Calculated properties

LAK gives mullite-type Bi2Fe4O9 a volume of 14.0 Å³/atom. In experiments on it, the volume is 13.34 Å³/atom (diffraction).